Simulation summary

According to PBE, GeSi₂ [Cm] ([001] axis strained uniaxially by -0.75%) has a directionally averaged hole effective mass (harmonic mean) of 0.193 m₀, a strain energy of 0.461 meV/atom and a uniaxial stress σ (positive in tension) of -0.913 GPa.
At the PBE level, GeSiN₂O [P1] (P1 ordered phase, 64% dissimilar pairs) (remark: doubtful: it includes the strain energy of another functional's geometry) shows a total energy with respect to the Cm-ordered phase of 2.693 meV/atom.
According to PBE, NaYSeTe [R3m] has a calculated minimum vertical band gap of 2.222 eV.
At the LDA+U level, In2Mn2O7 [Fd-3m] (no spin) shows an average volume per atom of 10.1 A^3/atom.
According to LDA, scandium gallium aluminum nitride (ScGaAl₂N₄) [P3m1] has a calculated Eg of 2.78 eV.
According to LDA, vanadium diselenide (VSe₂) [P-3m1] (lattice parameters set to HfSe₂ values) (remark: without LO-TO splitting) has a maximum zone-center phonon frequency (no LO-TO splitting) of 245 cm^-1.
At the PBEsol level, a sheet of MoO2 shows an average in-plane Young's modulus of the sheet of 216.8 N/m.
At the PBEsol level, hafnium titanium oxide (Hf₂TiO₆) [I4/mmm] (at a pressure of 8 GPa) shows a cell parameter a of 3.474 Å, a unit-cell parameter c of 14.74 Å, a volumetric mass density of 9.346 g/cm3, an average nearest-neighbour interatomic distance of 2.118 Å, a minimum first-shell distance around Ti of 2.097 Å and a first-shell Ti bond distance (max.) of 2.097 Å.
At the PBE+U level, strontium zirconium titanium oxide (Sr₂ZrTiO₆) [P4mm] (remark: doubtful: it includes the strain energy of another functional's geometry) shows an energy relative to the Pmm2 phase of 0.39 meV/atom.
According to PBEsol, mercury (Hg) [P6/mmm] (remark: doubtful) has a unit-cell parameter c of 3.065 Å and an average nearest-neighbour interatomic distance of 3.047 Å.
As measured, CuS (P63/mmc) has a formation enthalpy of -54 kJ/mol (298 K). At the LDA level, copper monosulfide (CuS) [Fm-3m] shows an enthalpy of formation of -0.24 eV/atom.
At the PBEsol level, GeSnCSe [R3m] (at a pressure of 2 GPa) shows a DOS near EF (about ±0.2 eV) of 0.372 states/eV per atom and a Fermi velocity averaged over the Fermi surface of 7.683 10⁵ m/s.
According to LDA, lead cadmium sulfide (PbCdS₂) [P3m1] has an average volume per atom of 24.0 A^3/atom.
At the HSE06@PBE level, rubidium thallium tin fluoride (RbTlSnF₆) [P3m1] (lattice parameters set to CsTlSnF₆ values) shows a calculated minimum vertical band gap of 6.312 eV.
At the PW91 level, aluminum (Al) [I4/mmm] shows a DOS at the Fermi level of 0.459 states/eV per atom and a Fermi velocity averaged over the Fermi surface of 14.97 10⁵ m/s.
At the r2SCAN+D3(BJ)-ATM level, barium vanadium sulfide (BaVS₃) [P6₃/mmc] shows a DOS near EF (about ±0.2 eV) of 0.572 states/eV per atom, a spin polarisation near the Fermi level of 78.65 % and a highest spin magnetic moment among all atomic sites of 0.983 Bohr magnetons.
In experiments on Fe (Fm-3m), the volume is 11.58 Å³/atom (diffraction). According to SevenNet-l3i5 (machine-learned potential), iron (Fe) [Fm-3m] has an average volume per atom of 10.7 A^3/atom.
At the PBEsol level, the Mo-Ru compound MoRu [P-6m2] ([11-20] axis strained uniaxially by -2%) shows a unit-cell parameter c of 4.415 Å, a volumetric mass density of 11.52 g/cm3, an average nearest-neighbour interatomic distance of 2.685 Å, a minimum first-shell distance around Mo of 2.685 Å, a first-shell Mo bond distance (max.) of 2.746 Å and a mean transverse strain ε_trans of 0.628 %.
At the PBEsol level, YLuSi₂O₇ [C2] shows an average volume per atom of 12.7 A^3/atom.
According to rev-vdW-DF2, Si4GeSn3 [Cmm2] (+0.8% biaxial strain in the (001) plane) has a DOS near EF (about ±0.2 eV) of 0.031 states/eV per atom.
According to AM05, rubidium chromium bromide (Rb₃CrBr₆) [I4/mmm] (at a pressure of 8 GPa) has an average volume per atom of 30.6 A^3/atom.
According to RPBE, rock-salt sodium bromide [Fm-3m] (at a pressure of 6 GPa) has a directionally averaged hole effective mass (harmonic mean) of 0.946 m₀.
At the PBE level, CrTiCN [Cm] (+1.2% uniaxial strain along [010]) shows a first-shell C bond distance (max.) of 2.139 Å and a mean transverse strain ε_trans of -0.264 %.
According to PBE, tantalum dioxyfluoride (TaO₂F) [P4₂/mmc] (at a pressure of 1.5 GPa) has a cell parameter a of 3.968 Å, a unit-cell parameter c of 7.751 Å, a volumetric mass density of 6.313 g/cm3, an average nearest-neighbour interatomic distance of 1.961 Å, a minimum first-shell distance around Ta of 1.938 Å and a first-shell Ta bond distance (max.) of 1.984 Å.